When Ti3Ag (Pm-3n) (-3% biaxial strain in the (001) plane) is calculated with EAM (force field), the strain energy is 24.03 meV atom⁻¹ and the mean in-plane stress σ∥ (positive = tensile) is -7.441 GPa.

We ran PET-MAD-S 1.6 (machine-learned potential) on BaCdCu₂Hg (F222) and found that its V/N is 22.9 Å^3/atom.

We ran GGA-PBEsol on Cs2Al2P2S (C2/m) (remark: without LO-TO splitting) and found that its maximum zone-center phonon frequency (no LO-TO splitting) is 432 cm-1.

When zinc-blende CdS (F-43m) (+1% uniaxial strain along [001]) is calculated with r²SCAN+D3(BJ), the V/N is 25.0 Å^3/atom. As measured, unstrained CdS (F-43m) has a volume of 24.81 Å³/atom (diffraction).

We ran PBEsol+SOC on AlB2-type NbB2 (P6/mmm) and found that its V/N is 9.1 Å^3/atom.

When CsRbCaI₄ (I4mm) is calculated with GGA-PBEsol, the ⟨ε∞⟩ is 3.218, the direction-averaged n(0) is 1.794 and the birefringence Δn (ne − no) is -0.011.

When Li₂SrPbSb₂ (P3̄m1) is calculated with HSE06 hybrid DFT, the strong-absorption edge at α = 10 × 10⁴ cm⁻¹ is 1.387 eV, the power reflection coefficient at 589 nm is 55.28 %, the index of refraction at 589 nm is 5.065, the k (589 nm) is 2.920, the index of refraction at 193 nm is 1.174 and the k (193 nm) is 2.045.

We ran DFT-LDA on AgNi₂Sn (P4/mmm) and found that its E_form is -0.07 eV atom⁻¹.